{"compound": "NbMoC2", "space_group": "P-6m2", "method": "HSEsol", "cell volume per atom [Å³/atom]": 10.6}
{"compound": "WC-type ZrTe", "system": "uniaxial strain ε = -2.4% along [11-20]", "method": "r²SCAN", "cell volume per atom [Å³/atom]": 24.0, "experimental value": "unstrained ZrTe (P-6m2): volume = 23.68 Å³/atom (diffraction)"}
{"compound": "Cr7Ga3", "space_group": "C2/m", "method": "MACE-MPA-0 (machine-learned potential)", "cell volume per atom [Å³/atom]": 13.0}
{"compound": "In3Ga4P4As3", "space_group": "R3m", "method": "GGA-PBEsol", "cell volume per atom [Å³/atom]": 23.5}
{"compound": "LiZrIrSi", "space_group": "F-43m", "method": "TPSS", "cell volume per atom [Å³/atom]": 14.8}
{"compound": "Na4TeO5", "space_group": "I4", "system": "ε_biax = +0.5% in the (110) plane", "method": "r²SCAN", "cell volume per atom [Å³/atom]": 12.7, "experimental value": "unstrained Na4TeO5 (P-1): volume = 11.88 Å³/atom (diffraction)"}
{"compound": "BiNbO4", "space_group": "P-1", "method": "PET-OMat-S (machine-learned potential)", "cell volume per atom [Å³/atom]": 14.2, "experimental value": "volume = 13.55 Å³/atom (diffraction)"}
{"compound": "V2MoO6", "space_group": "P-31m", "system": "+3.6% biaxial strain in the (0001) plane", "method": "GGA-PBEsol", "cell volume per atom [Å³/atom]": 10.2}
{"compound": "Mo4Cr3WMn4Si4", "space_group": "P-43m", "method": "GGA-PBEsol", "cell volume per atom [Å³/atom]": 12.4}
{"compound": "Tl2BiO5", "space_group": "C2/c", "method": "GGA-PBEsol", "cell volume per atom [Å³/atom]": 15.2}
{"compound": "Ni3Sn4", "space_group": "C2/m", "system": "uniaxial strain ε = -2.4% along [100]", "method": "SevenNet-l3i5 (machine-learned potential)", "cell volume per atom [Å³/atom]": 18.1, "experimental value": "unstrained Ni3Sn4 (C2/m): volume = 17.86 Å³/atom (diffraction)"}
{"compound": "Ti5Ni3Pd3Al", "space_group": "Imm2", "method": "GGA-PBEsol", "cell volume per atom [Å³/atom]": 13.9}
{"compound": "ZnInSiN3", "space_group": "Cc", "method": "r²SCAN", "cell volume per atom [Å³/atom]": 11.8}
{"compound": "Mn5Ni", "space_group": "Amm2", "method": "GGA-PBEsol", "cell volume per atom [Å³/atom]": 10.3}
{"compound": "ZrFeZn5", "space_group": "P4/mmm", "method": "PET-OMat-S (machine-learned potential)", "cell volume per atom [Å³/atom]": 16.4}
{"compound": "YNiS3", "space_group": "Pnma", "method": "GGA-PBEsol", "cell volume per atom [Å³/atom]": 16.8}
{"compound": "KNa2Pb2Cl8", "space_group": "P-1", "method": "PET-MAD-S 1.6 (machine-learned potential)", "cell volume per atom [Å³/atom]": 30.7}
{"compound": "TaW4Cr4", "space_group": "I4/mmm", "system": "at 3 GPa", "method": "r²SCAN", "cell volume per atom [Å³/atom]": 14.1}
{"compound": "Pb2MgCdSn2Se6", "space_group": "C2", "system": "ε_biax = -1.5% in the (010) plane", "method": "PET-OMat-S (machine-learned potential)", "cell volume per atom [Å³/atom]": 26.4}
{"compound": "RbAuF6", "space_group": "R-3", "system": "ε_biax = +0.5% in the (0001) plane", "method": "GGA-PBEsol", "cell volume per atom [Å³/atom]": 16.2}
{"compound": "Nb2Re2S7Te", "space_group": "Pm", "system": "uniaxial strain ε = +1% along [010]", "method": "r²SCAN+D3(BJ)", "cell volume per atom [Å³/atom]": 19.4}
{"compound": "TaPtSe3Te", "space_group": "Cm", "system": "-1% biaxial strain in the (100) plane", "method": "r²SCAN+D3(BJ)", "cell volume per atom [Å³/atom]": 23.3}
{"compound": "LaNbCo4", "space_group": "F-43m", "method": "GGA-PBEsol", "cell volume per atom [Å³/atom]": 13.6}
{"compound": "Hf3NbN", "space_group": "Pm-3m", "method": "r²SCAN+rVV10", "cell volume per atom [Å³/atom]": 17.4}